{"compound": "2H-aluminum nitride", "system": "-1.5% uniaxial strain along [11-20]", "method": "PBE", "average strain perpendicular to the loading direction [%]": 0.355}
{"compound": "tetragonal GaScZnC2", "space_group": "P-4m2", "method": "PBEsol", "mean atomic volume [A^3/atom]": 13.6}
{"compound": "trigonal Si6GeC5", "space_group": "P31m", "system": "+2% biaxial strain in the (0001) plane, other dimensions held", "method": "AM05", "theoretical Eg^dir [eV]": 1.706}
{"compound": "trigonal ZnCdSrAs2", "space_group": "P3m1", "system": "+3% biaxial strain in the (0001) plane, other dimensions held", "method": "SevenNet-l3i5 (machine-learned potential)", "strain energy Es [meV atom⁻¹]": 14.78, "average in-plane stress (tensile positive) [GPa]": 2.941}
{"compound": "tetragonal ZnO (zinc(II) oxide)", "space_group": "P4/mmm", "system": "-1% biaxial strain in the (001) plane", "method": "LDA+U", "mean atomic volume [A^3/atom]": 13.2, "measured": "unstrained ZnO (P63mc): volume 11.90 Å³/atom (293 K, diffraction)"}
{"compound": "tetragonal ZrTiO4", "space_group": "I-4m2", "method": "PBE", "mass density [g cm⁻³]": 4.278, "⟨dNN⟩ [Å]": 1.999, "a-axis length [Å]": 3.919, "c-axis lattice parameter [Å]": 10.26, "average of the 6 shortest interatomic distances from the Ti site [Å]": 1.993, "measured": "ZrTiO4 (orthorhombic, Pbcn): density 5.15 g/cm³ (theoretical density from unit cell)"}
{"compound": "tetragonal ZnTlPt2", "space_group": "P4/mmm", "system": "on the lattice of Pt2CdZn", "method": "PBEsol", "theoretical bandgap energy [eV]": 0.00}
{"compound": "cubic ScAg2Mg", "space_group": "Fm-3m", "method": "PBE", "density of states within about 0.2 eV of the Fermi energy [states/eV per atom]": 0.731, "average vF [10⁵ m/s]": 4.885, "isotropic shear modulus μ (Hill approximation) [GPa]": 27.85, "aggregate Young's modulus Y (VRH) [GPa]": 74.14, "elastic stiffness coefficient c11 [GPa]": 92.91, "elastic stiffness coefficient c12 [GPa]": 63.39}
{"compound": "Zn3SSeTe", "space_group": "P3m1", "system": "+1.5% biaxial strain in the (0001) plane", "method": "LDA", "theoretical Eg^dir [eV]": 0.206}
{"compound": "monoclinic SnSi7", "space_group": "Cm", "system": "+4.5% uniaxial strain along [100]", "method": "PET-OMAD-S (machine-learned potential)", "strain energy Es [meV atom⁻¹]": 15.48, "σ_uniaxial (tensile > 0) [GPa]": 5.118}
{"compound": "HfSnGe2O8", "space_group": "Cmm2", "system": "+0.75% biaxial strain in the (001) plane", "method": "PBEsol", "a-axis length [Å]": 6.547, "lattice parameter b [Å]": 6.586, "c-axis lattice parameter [Å]": 6.096, "mass density [g cm⁻³]": 7.207, "⟨dNN⟩ [Å]": 1.932, "shortest Ge nearest-neighbour distance [Å]": 1.898}
{"compound": "orthorhombic Cd2SeS", "space_group": "Pmn21", "system": "+0.5% biaxial strain in the (001) plane", "method": "MACE-MPA-0 (machine-learned potential)", "mean atomic volume [A^3/atom]": 28.3}
{"compound": "Ag", "space_group": "Fm-3m", "method": "EAM (force field)", "isotropic shear modulus μ (Hill approximation) [GPa]": 29.88, "aggregate Young's modulus Y (VRH) [GPa]": 81.82, "elastic stiffness coefficient c11 [GPa]": 124.8, "elastic stiffness coefficient c12 [GPa]": 93.85, "elastic stiffness coefficient c44 [GPa]": 46.30, "Hill-averaged Poisson ratio": 0.369, "measured": "shear modulus 29 GPa (polycrystal, cast block, average over directions, torsion), Young's modulus 75.8 GPa (fcc, average), C11 124 GPa (single crystal, 300 K), C12 93.7 GPa (single crystal, 298 K), C44 46.1 GPa (fcc, 298 K), Poisson's ratio 0.366 (300 K)"}
{"compound": "trigonal HgCdSeTe", "space_group": "P3m1", "system": "-3% biaxial strain in the (0001) plane, other dimensions held", "method": "r2SCAN", "strain energy Es [meV atom⁻¹]": 19.18, "average in-plane stress (tensile positive) [GPa]": -3.377}
{"compound": "monoclinic GeSi5N8", "space_group": "Pm", "system": "-3% biaxial strain in the (001) plane", "method": "r2SCAN", "theoretical bandgap energy [eV]": 4.76}
{"compound": "monoclinic HfCl4 (hafnium tetrachloride)", "space_group": "P2/c", "system": "-2% uniaxial strain along [001]", "method": "PBE+D3(BJ)", "remark": "doubtful", "electron effective mass [m0]": 2.55}
{"compound": "tetragonal Cu5Pt", "space_group": "P4/mmm", "method": "MACE-MPA-0 (machine-learned potential)", "remark": "doubtful: it relaxed to a cell whose proportions differ from the given one's by over 8%", "mean atomic volume [A^3/atom]": 12.7}
{"compound": "trigonal Al2GaIn3N6", "space_group": "P3m1", "system": "-0.8% uniaxial strain along [11-20]", "method": "PBE", "mean atomic volume [A^3/atom]": 13.4}
{"compound": "monoclinic MoVH", "space_group": "Cm", "method": "PBEsol", "density of states within about 0.2 eV of the Fermi energy [states/eV per atom]": 0.402, "average vF [10⁵ m/s]": 5.377}
{"compound": "4H-ZnS", "space_group": "P63mc", "system": "-1.5% biaxial strain in the (0001) plane", "method": "PBE", "lowest zone-centre optic mode frequency (negative when imaginary) [cm^-1]": 52.58, "average electronic part of the relative permittivity": 5.885, "n∞ (orientational average)": 2.426, "ne − no": 0.039, "measured": "unstrained ZnS (phase not stated): electronic permittivity 5.2 (optical dielectric constant), refractive index 2.356 (298 K); unstrained ZnS (wurtzite, P63mc): size of the birefringence 0.004 (single crystal, at 1400 nm)"}
{"compound": "inverse perovskite AlTi3N", "system": "-0.75% biaxial strain in the (001) plane", "method": "HSE03", "theoretical bandgap energy [eV]": 0.00}
{"compound": "PtO2", "system": "sheet, +1.6% biaxial strain in its plane", "method": "PW91", "theoretical Eg^dir [eV]": 2.103}
{"compound": "NaBaCeBiO6", "space_group": "F-43m", "method": "PBEsol", "mass density [g cm⁻³]": 6.380, "⟨dNN⟩ [Å]": 2.291, "a-axis length [Å]": 8.574, "average of the 6 shortest interatomic distances from the Bi site [Å]": 2.093}
{"compound": "CuGaS2", "space_group": "P4/mmm", "system": "+3% uniaxial strain along [001]", "method": "PBEsol", "theoretical bandgap energy [eV]": 0.00, "measured": "unstrained CuGaS2 (I-42d): band gap 2.5 eV (10 K, free-exciton photoluminescence)"}